Calculated properties

PBE predicts that B2 NiAl has a V/N of 12.1 Å³/atom. Experiment gives NiAl (Pm-3m) a volume of 11.96 Å³/atom (diffraction). PET-OMAD-S (machine-learned potential) predicts that Pb2STe [R-3m, no. 166] has a V/N of 29.4 Å³/atom.